{"formula": "rutile-type ZrO₂", "sg": "P4₂/mnm", "xc": "rigid-ion Morse (force field)", "volume [Å³ per atom]": 13, "lab value": "ZrO2 (P21/c): volume = 11.74 Å³/atom (diffraction)"}
{"formula": "monoclinic Cd₂Zn₂S₃Se", "sg": "Pm", "xc": "r²SCAN", "volume [Å³ per atom]": 23}
{"formula": "orthorhombic TaMoAu₂", "sg": "Cmmm", "xc": "PBEsol", "volume [Å³ per atom]": 16}
{"formula": "InGaF6", "sg": "R-3", "xc": "PBEsol", "volume [Å³ per atom]": 13}
{"formula": "orthorhombic Sr₂CdO₃", "sg": "Imm2", "case": "+0.8% biaxial strain in the (001) plane", "xc": "SevenNet-l3i5 (machine-learned potential)", "volume [Å³ per atom]": 17}
{"formula": "ZrTiSi", "sg": "Ima2", "xc": "r²SCAN", "volume [Å³ per atom]": 17}
{"formula": "InSbSSe2", "sg": "P3m1", "xc": "r²SCAN+D3(BJ)", "volume [Å³ per atom]": 25}
{"formula": "LiZnP", "sg": "F-43m", "case": "-1% biaxial strain in the (111) plane", "xc": "PBEsol+D3", "volume [Å³ per atom]": 15, "lab value": "unstrained LiZnP (F-43m): volume = 16.08 Å³/atom (diffraction)"}
{"formula": "HfZr2Ru3", "sg": "P4/mmm", "xc": "r²SCAN", "volume [Å³ per atom]": 17}
{"formula": "orthorhombic HfSn₂GeO₈", "sg": "Pmmm", "xc": "r²SCAN-L", "volume [Å³ per atom]": 12}
{"formula": "orthorhombic YCu₃Al₂", "sg": "Cmmm", "xc": "PET-MAD-S 1.6 (machine-learned potential)", "volume [Å³ per atom]": 16}
{"formula": "tetragonal Pb₃S₂Se", "sg": "I4/mmm", "case": "at 1 GPa", "xc": "r²SCAN", "volume [Å³ per atom]": 27}
{"formula": "tetragonal MgScNS", "sg": "P4/mmm", "xc": "LAK", "volume [Å³ per atom]": 15}
{"formula": "Zn5SSe4", "sg": "R3m", "case": "+1.2% biaxial strain in the (11-20) plane", "xc": "MACE-MPA-0+D3(BJ) (machine-learned potential)", "volume [Å³ per atom]": 22}
{"formula": "cubic MgZnIn₄O₈", "sg": "F4̄3m", "case": "-0.75% uniaxial strain along [111]", "xc": "r²SCAN", "volume [Å³ per atom]": 13}
{"formula": "monoclinic IrRu", "sg": "C2/m", "xc": "TM", "volume [Å³ per atom]": 14}